Simulation summary

LDA predicts that LiMnAs (#129) (-1% biaxial strain parallel to (100)) has a maximum site-projected spin moment of 3.470 μ_B. In the lab, LiMnAs (P4/nmm) shows an ordered moment of 3.72 μB (for Mn, at 1.6 K, by neutron diffraction, on a powder). MVS gives CrSbF6 (#148) a maximum site-projected spin moment of 2.886 μ_B. HSE predicts that TiVMo2O6 (#146) (+2% strain applied along the [0001] axis) (remark: doubtful) has a maximum site-projected spin moment of 2.038 μ_B. PBEsol+U predicts that a sheet of CrOCl (+1% uniaxial strain in its plane, at right angles to a shortest lattice vector, other dimensions held) has a maximum site-projected spin moment of 3.058 μ_B, a strain energy of 1.046 meV atom⁻¹ and a σ_2D (uniaxial, tensile positive) of 1.780 N/m.